Calculated properties

* ordered Nb3Al0.5Ga0.5 (Pm-3, No. 200), neutral Al monovacancy, 32-atom cell, from the pure elements: PBEsol energy of formation 4.02 eV
* ordered ZnS0.25Se0.25Te0.5 (P3m1, No. 156), B substituting for Zn (next to 1 S and 3 Te), 1 in 16: PBE+D3(BJ) (remark: doubtful) total spin moment m_s of the cell 0.437 μB, highest spin magnetic moment among all atomic sites 0.052 μB
* CdBiO2Br (P2_1/m, No. 11): HSE06 calculated E_gap 3.68 eV; vs measured: CdBiO2Br (alloy, I4/mmm): band gap 2.76 eV (nanostructure, diffuse reflectance)
* cubic Laves phase TaCo2: RPBE density of states within about 0.4 eV of the Fermi energy 1.440 states/eV per atom, spin polarisation near the Fermi level -13.97 %, highest spin magnetic moment among all atomic sites 0.361 μB
* ZrNb2 (Fd-3m, No. 227), Hf substituting for Zr, 25% Hf: optB88-vdW density of states within about 0.4 eV of the Fermi energy 1.513 states/eV per atom
* Li2CaSiO4(100) (I-42m, No. 121), 10.1 Å film: PBEsol calculated minimum direct band gap 3.919 eV
* rock-salt ScN (Fm-3m), (001) surface, 13.4 Å film: PW91 (remark: doubtful: it includes the strain energy of another functional's geometry) surface energy per unit area 1.24 J m⁻²
* TiSn3Se8 (P-3m1), neutral Sn vacancy (site 2 of 2), 36-atom cell: PBE+D3(BJ) average nearest-neighbor outward relaxation at the defect site -0.317 Å, greatest distance moved by any host atom 0.784 Å